Simulation summary

La8As2Te4SeS (C2/m) by PBEsol (remark: without LO-TO splitting) => top zone-centre optical mode 238 cm^-1
Ba3MnO4 (R-3c) by rigid-ion Morse (force field) (remark: doubtful: it relaxed to a cell whose proportions differ from the given one's by over 8%; without LO-TO splitting) => top zone-centre optical mode 547 cm^-1
CdAt2 (I-42d) by PBEsol (remark: without LO-TO splitting) => top zone-centre optical mode 131 cm^-1
Pb3SnO (Pm-3m) by PBEsol (remark: without LO-TO splitting) => top zone-centre optical mode 101 cm^-1
Fe3Pb2 (R-3m) by MACE-MPA-0 (machine-learned potential) (remark: without LO-TO splitting) => top zone-centre optical mode 208 cm^-1
ZrTeBrI (R3m) by rev-vdW-DF2 (remark: without LO-TO splitting) => top zone-centre optical mode 244 cm^-1
Ba3SrGe2O6 (P-3m1) by SevenNet-0 (machine-learned potential) (remark: without LO-TO splitting) => top zone-centre optical mode 639 cm^-1
ScInBr6 (Fm-3m) by PBEsol (remark: without LO-TO splitting) => top zone-centre optical mode 213 cm^-1
ScTiP2 (R-3m) by PBEsol (remark: without LO-TO splitting) => top zone-centre optical mode 379 cm^-1
In7P2AsSb4 (R3m) by PET-OMAD-S (machine-learned potential) (remark: without LO-TO splitting) => top zone-centre optical mode 297 cm^-1
HfW2TaC4 (C2/m) by MACE-MPA-0 (machine-learned potential) (remark: without LO-TO splitting) => top zone-centre optical mode 624 cm^-1
InAlSe2 (P4/mmm) by PET-OMat-S (machine-learned potential) (remark: without LO-TO splitting) => top zone-centre optical mode 143 cm^-1
Ti3Ni3Si2Ge (P-6) by MACE-MPA-0 (machine-learned potential) (remark: without LO-TO splitting) => top zone-centre optical mode 380 cm^-1
C2F6Hg2O6S2 (P-1) by HSE06+D3(BJ) (remark: without LO-TO splitting) => top zone-centre optical mode 1309 cm^-1
lithium nitrate (R-3c), +0.5% [1-100] uniaxial strain by PBEsol (remark: without LO-TO splitting) => top zone-centre optical mode 1410 cm^-1; vs expt.: unstrained LiNO3 (R-3c): highest zone-centre phonon 1385 cm⁻¹ (single crystal, polarized Raman spectroscopy)
LaCuP (P63/mmc) by PET-OMAD-S (machine-learned potential) (remark: without LO-TO splitting) => top zone-centre optical mode 319 cm^-1
Mn4GaSn (Cmmm) by SevenNet-l3i5 (machine-learned potential) (remark: doubtful: it relaxed to a cell whose proportions differ from the given one's by over 8%; without LO-TO splitting) => top zone-centre optical mode 238 cm^-1
Ti3Si2O (C2/m) by HSE06 (remark: without LO-TO splitting) => top zone-centre optical mode 460 cm^-1
BaAl2Zr2O8 (P-3) by PBEsol (remark: without LO-TO splitting) => top zone-centre optical mode 952 cm^-1
C20H14N2S6 (P21/c), at 4.5 GPa by rVV10 (remark: without LO-TO splitting) => top zone-centre optical mode 3141 cm^-1
ZrPt6Al (P4/mmm) by HSE06 (remark: without LO-TO splitting) => top zone-centre optical mode 245 cm^-1
K2Cd (P6/mmm) by HSE06 (remark: without LO-TO splitting) => top zone-centre optical mode 106 cm^-1
Sr4PbO5 (I4/mmm) by SevenNet-l3i5 (machine-learned potential) (remark: without LO-TO splitting) => top zone-centre optical mode 392 cm^-1
tetragonal CHN, at a pressure of 1 GPa by HSE06+D3 (remark: without LO-TO splitting) => top zone-centre optical mode 3202 cm^-1
Ru2NiAgAl6 (Amm2) by PET-OMat-S (machine-learned potential) (remark: without LO-TO splitting) => top zone-centre optical mode 405 cm^-1
Ni2CuIn (Fm-3m) by PET-OMat-S (machine-learned potential) (remark: without LO-TO splitting) => top zone-centre optical mode 224 cm^-1
TiBi2FeO6 (R3) by r²SCAN (remark: without LO-TO splitting) => top zone-centre optical mode 662 cm^-1
Be2Cd3Se4Te (Imm2) by MACE-MPA-0 (machine-learned potential) (remark: without LO-TO splitting) => top zone-centre optical mode 484 cm^-1
magnesium boron nitride (P4/mmm), ε_biax = +0.75% in the (100) plane by PBEsol (remark: without LO-TO splitting) => top zone-centre optical mode 1730 cm^-1
Ti13Fe3 (Amm2) by MACE-MPA-0 (machine-learned potential) (remark: without LO-TO splitting) => top zone-centre optical mode 250 cm^-1
CaZnPH (P6_3mc) by MACE-MPA-0 (machine-learned potential) (remark: without LO-TO splitting) => top zone-centre optical mode 1442 cm^-1
PbMg2As2O8 (R-3) by SevenNet-0 (machine-learned potential) (remark: without LO-TO splitting) => top zone-centre optical mode 849 cm^-1